{"formula": "zinc-blende InP", "sg": "F-43m", "case": "-0.75% uniaxial strain along [001]", "xc": "revPBE", "CBM effective mass [m₀]": 0.03, "expt.": "unstrained InP (zincblende, F-43m): electron mass = 0.08 m_e (298 K)"}
{"formula": "elpasolite YNaCs2Br6", "sg": "Fm-3m", "xc": "DFT-LDA", "calculated E_gap [eV]": 4.15}
{"formula": "LiAlGe", "sg": "P4/nmm", "xc": "r2SCAN meta-GGA", "formation energy per atom [eV per atom]": -0.28}
{"formula": "vacancy-ordered double perovskite SnCs2Cl6", "sg": "Fm-3m", "case": "+1% biaxial strain in the (001) plane, other dimensions held", "xc": "DFT-LDA", "CBM effective mass [m₀]": 0.57}
{"formula": "NaCl-type SnAs", "case": "at 4.5 GPa", "xc": "WC", "N(E) within ~0.2 eV of EF [states/eV per atom]": 0.303, "average Fermi velocity [10⁵ m/s]": 15.33}
{"formula": "MgNaAs", "sg": "P4/nmm", "xc": "DFT (PBEsol)", "elastic stiffness coefficient c33 [GPa]": 66.21, "elastic stiffness coefficient c44 [GPa]": 16.00, "isotropic Poisson ratio (VRH)": 0.250, "aggregate compressional wave velocity VP [km s⁻¹]": 4.626, "polycrystalline transverse sound velocity [km s⁻¹]": 2.670, "θD from the mean sound velocity [K]": 311.4}
{"formula": "γ-CuBr", "sg": "F-43m", "xc": "DFT (PBEsol)", "aggregate compressional wave velocity VP [km s⁻¹]": 3.603, "polycrystalline transverse sound velocity [km s⁻¹]": 1.501, "θD from the mean sound velocity [K]": 180.9, "expt.": "longitudinal speed of sound = 3.33 km/s (single crystal, low temperature, resonant Brillouin scattering), Debye temperature = 207 K (300 K)"}
{"formula": "LiLaSi3", "sg": "I4mm", "case": "on the lattice of LaRhSi3", "xc": "DFT (PBE)", "N(E) within ~0.2 eV of EF [states/eV per atom]": 0.386}
{"formula": "ReW", "sg": "Pm-3m", "xc": "r2SCAN meta-GGA", "formation energy per atom [eV per atom]": 0.07}
{"formula": "Al2GaBN4", "sg": "I-42m", "xc": "rVV10", "CBM effective mass [m₀]": 0.41}
{"formula": "hcp Cd", "xc": "PET-OMAD-S (machine-learned potential)", "volume per atom [Å3/atom]": 21.0, "expt.": "volume = 21.59 Å³/atom (diffraction)"}
{"formula": "Ag2S", "sg": "Pn-3m", "xc": "PW91", "calculated E_gap [eV]": 1.53, "expt.": "Ag2S (P21/c): band gap = 1.1 eV (approximate)"}
{"formula": "CuAu-ordered Al0.5Ga0.5As", "sg": "P-4m2", "xc": "DFT (PBE)", "volume per atom [Å3/atom]": 23.8}
{"formula": "VSb2", "sg": "I4/mcm", "case": "on the lattice of TiSb2", "xc": "PW91", "net spin moment [μ_B/atom]": 0.00}
{"formula": "rock-salt ScAs", "sg": "Fm-3m", "case": "-2.4% biaxial strain in the (001) plane", "xc": "MACE-MPA-0 (machine-learned potential)", "frequency of the lowest Γ-point optical mode (negative values denote imaginary frequencies) [cm^-1]": 211.4}
{"formula": "AlYO3", "sg": "P3m1", "xc": "DFT (PBEsol)", "elastic stiffness coefficient c13 [GPa]": 64.76, "elastic stiffness coefficient c33 [GPa]": 77.76, "elastic stiffness coefficient c44 [GPa]": 56.11, "isotropic Poisson ratio (VRH)": 0.349, "aggregate compressional wave velocity VP [km s⁻¹]": 5.652, "polycrystalline transverse sound velocity [km s⁻¹]": 2.723, "expt.": "AlYO3 (perovskite structure, Pnma): longitudinal speed of sound = 8.12 km/s (polycrystal), transverse speed of sound = 4.57 km/s (polycrystal)"}
{"formula": "B11 AuTi", "xc": "DFT (PBEsol)", "N(E) within ~0.2 eV of EF [states/eV per atom]": 0.523, "average Fermi velocity [10⁵ m/s]": 4.249, "direction-averaged Drude plasma frequency [eV]": 4.011, "free-carrier plasma energy in the ab plane [eV]": 4.418, "c-axis Drude plasma frequency [eV]": 3.039, "direction-averaged ρλ [10⁻¹⁶ Ω m²]": 13.90}
{"formula": "ordered In0.5Al0.5N", "sg": "P3m1", "case": "-1.6% biaxial strain in the (0001) plane", "xc": "HSE06@PBE", "calculated lowest direct band-gap energy E_dir [eV]": 1.976, "expt.": "In0.5Al0.5N (alloy, wurtzite, P63mc): optical gap = 2.56 eV (film, sputtered on sapphire, degenerate n-type 10^20-10^21 cm-3, Burstein-Moss shifted)"}
{"formula": "Mg3SrO4", "sg": "Pm-3m", "xc": "rigid-ion Morse (force field)", "incompressibility [GPa]": 118}
{"formula": "Cu3InGa2O6", "sg": "C2/m", "xc": "DFT (PBEsol)", "remark": "doubtful", "average ε∞": 5.768, "orientationally averaged refractive index in the long-wavelength limit": 2.402}
{"formula": "Li3As", "sg": "P63/mmc", "xc": "DFT (PBEsol)", "frequency of the lowest Γ-point optical mode (negative values denote imaginary frequencies) [cm^-1]": 80.77, "lattice thermal conductivity at 300 K, averaged over x, y and z [W/m-K]": 3.053, "phonon thermal conductivity κph in the plane normal to c at 300 K [W/m-K]": 3.095, "lattice thermal conductivity parallel to c (300 K) [W/m-K]": 2.970, "mean κ_lat of the monoisotopic crystal at T = 300 K [W/m-K]": 3.066}
{"formula": "ordered Ge0.75Si0.25", "sg": "P-4m2", "case": "-3% biaxial strain in the (001) plane", "xc": "r2SCAN meta-GGA", "calculated E_gap [eV]": 0.34}
{"formula": "GaBP2", "sg": "P-4m2", "xc": "DFT (PBEsol)", "G_VRH [GPa]": 83.64, "aggregate Young's modulus Y (VRH) [GPa]": 202.7, "elastic stiffness coefficient c11 [GPa]": 234.8, "elastic stiffness coefficient c12 [GPa]": 34.52, "elastic stiffness coefficient c13 [GPa]": 72.52}
{"formula": "AlNbC", "sg": "P4/nmm", "xc": "DFT (PBEsol)", "remark": "without LO-TO splitting", "highest phonon wavenumber at q = 0 (without LO–TO splitting) [cm^-1]": 611}